DFT results

formula & space group & system & method & remark & theoretical band gap E$_{g}$ [eV] & experimental value \\
\hline
Pb$_{3}$S$_{2}$Se & P$\bar{3}$m1, #164 & - & HSE06@PBE & - & 0.61 & - \\
rock-salt indium nitride & - & - & vdW-DF2 & - & 0.00 & InN (wurtzite, P63mc): band gap = 0.7 eV (298 K, approximate) \\
ZrPN3 & Amm2 & - & HSE & - & 1.52 & - \\
ordered PbZr$_{0.5}$Ti$_{0.5}$O$_{3}$ & P4mm, #99 & - & B3LYP & - & 4.01 & - \\
ordered Hf$_{0.5}$Ti$_{0.5}$Se$_{2}$ & P$\bar{3}$m1, #164 & +1% uniaxial strain along [11-20] & r2SCAN+rVV10 & doubtful: the gap is so narrow that the bands may be crossed or inverted & 0.10 & - \\
akimotoite (magnesium metasilicate) & - & - & HSE06@PBE & - & 7.98 & MgSiO3 (enstatite, Pbca): band gap = 8.8 eV (300 K, normal-incidence specular reflectance) \\
sphalerite (zinc sulfide) & - & +3% shear strain between [110] and [001] & HSE06@PBE & - & 3.30 & unstrained ZnS (β, F-43m): band gap = 3.6 eV (0 K) \\
RuCuAl$_{4}$ & P2$_{1}$/m, #11 & - & r²SCAN & - & 0.00 & - \\
WAg & Cmmm, #65 & at 5 GPa & rVV10 & - & 0.00 & - \\
α-Bi2O3 & P21/c & -1.5% biaxial strain in the (010) plane & r²SCAN & - & 2.69 & unstrained Bi2O3 (P21/c): band gap = 2.8 eV (approximate) \\
tantalum dioxyfluoride & P4/mmm, #123 & +1.5% uniaxial strain along [110] & GGA-PBEsol & - & 1.44 & unstrained TaO2F (Pm-3m): optical gap = 4.1 eV (powder, diffuse reflectance) \\
Ga$_{6}$Al$_{2}$NAs$_{7}$ & P3m1, #156 & - & PBEsol+D3 & - & 0.00 & - \\
wurtzite InP & P63mc & - & r2SCANh & - & 1.68 & InP (P63mc): band gap = 1.42 eV (nanostructure, 300 K, photoluminescence) \\
scheelite strontium tungstate & I4$_{1}$/a, #88 & - & GGA-PBEsol & - & 4.34 & - \\
ZnPbO$_{2}$ & P4mm, #99 & - & vdW-DF-C09 & - & 1.03 & - \\
ZnCl2 & P42/mnm & - & HSE06@PBE & - & 4.35 & - \\
scandium chromite & R3c, #161 & no spin & r²SCAN & - & 0.00 & - \\
GeSi$_{2}$ & Imm2, #44 & at 0.5 GPa & GGA-PBE & - & 0.54 & - \\
BCT-zinc oxide & - & - & GW (G0W0 from PBE) & - & 1.87 & ZnO (phase not stated): band gap = 3.2 eV (probably optical gap) \\
Cu2ZnSnSe4 & I-42m & - & PBE0 & - & 1.26 & Cu2ZnSnSe4 (I-4): band gap = 1.0 eV (direct) \\
AlB2N3 & Amm2 & at 1 GPa & HSE06@PBE & - & 4.58 & - \\
ordered CsAl$_{0.5}$Ga$_{0.5}$S$_{2}$ & C2, #5 & -1.2% biaxial strain in the (001) plane & MS2 & - & 3.80 & - \\
LiMgPtSn & F$\bar{4}$3m, #216 & - & revPBE & - & 0.00 & - \\
LaZn & Pm$\bar{3}$m, #221 & - & vdW-DF-C09 & - & 0.00 & band gap = 0 eV (B2, a metal, no gap) \\